Calculated properties

Within optB88-vdW, As2Os3 (P-3m1, No. 164) (remark: without LO-TO splitting) is found to have a highest phonon wavenumber at q = 0 (without LO–TO splitting) of 261 cm-1. CN2Ta2V4 (C2, No. 5) was studied in SevenNet-0 (machine-learned potential), where its lowest ω_opt(Γ) (< 0 if imaginary) equals 86.56 cm-1. Within MS1, RuTi2Zn (P4/mmm, No. 123) is found to have an E_form of -0.5 eV/atom. Within HSE06, Ag2Ga2Sr (I4/mmm, No. 139) is found to have an incompressibility of 56 GPa. GaIn3O12Sc4 (P-1, No. 2) was studied in r2SCAN, where its lowest ω_opt(Γ) (< 0 if imaginary) equals -98.51 cm-1, its ε∞ (isotropic average) equals 4.499 and its isotropically averaged refractive index n(λ → ∞) equals 2.121. Within PBEsol, MgRh5 (R32) is found to have a mean density of states in a window of roughly ±0.2 eV centred on EF of 1.423 states/eV per atom. CmCo2 (Fd-3m, No. 227) was studied in PBEsol (remark: not the ground state), where its cell volume per atom equals 14 Å³/atom. Within r2SCAN, half-Heusler GePtTi (F-43m, No. 216) (biaxially strained by +3% in the (110) plane, cell otherwise fixed) is found to have a strain energy Es of 35.00 meV/atom and a mean biaxial stress (tension positive) of 9.920 GPa. Within HISS, OSiSr3 (Imma, No. 74) is found to have a cell volume per atom of 25 Å³/atom. When OSiSr3 (Pnma) is measured, the volume is 25.54 Å³/atom (diffraction). Within r2SCAN+D3(BJ), HfV2MoO6 (R3) (remark: doubtful) is found to have a calculated bandgap energy of 0.3 eV. Within PBEsol, Al4Ir2MoNb (P-4m2, No. 115) is found to have an incompressibility of 153 GPa. Within HSE06, Ca4Cl5Sb (Immm, No. 71) is found to have a calculated direct gap Eg,dir of 2.057 eV. ThSiSe (I4/mmm) (+1.5% shear strain between [110] and [001]) was studied in r2SCAN-L, where its calculated bandgap energy equals 0.0 eV. LaPd4Zn (F-43m, No. 216) was studied in HSE06, where its mean density of states in a window of roughly ±0.2 eV centred on EF equals 0.329 states/eV per atom. Within PBEsol, calcium metavanadate (C2/m, No. 12) (uniaxial strain ∥ [001]: -0.5%) is found to have a cell volume per atom of 15 Å³/atom. Within r2SCAN, BPtRh2Y (P4/mmm, No. 123) (remark: doubtful) is found to have an electrical resistivity at 300 K of 14 uOhm cm.